We ran HSE06 on Na2NiO3 (C2/m) (on the lattice of Na2PdO3) and found that its theoretical energy band gap is 2.15 eV.
We ran AM05 on open-framework Si (Si24) and found that its theoretical energy band gap is 0.39 eV. Experimentally, Si (Cmcm) has a band gap of 1.29 eV (powder, optical absorption edge).
When SnGe$_{4}$SiN$_{8}$ (Pm) ([100], [010] shear strain component = +3.6%) is calculated with HSE06@PBE, the theoretical energy band gap is 3.33 eV.
We ran HSE06 on Pb$_{4}$SnS$_{3}$Se$_{2}$ (I4/mmm) (+2% strain along the [110] axis, no transverse cell relaxation) and found that its theoretical energy band gap is 0.56 eV.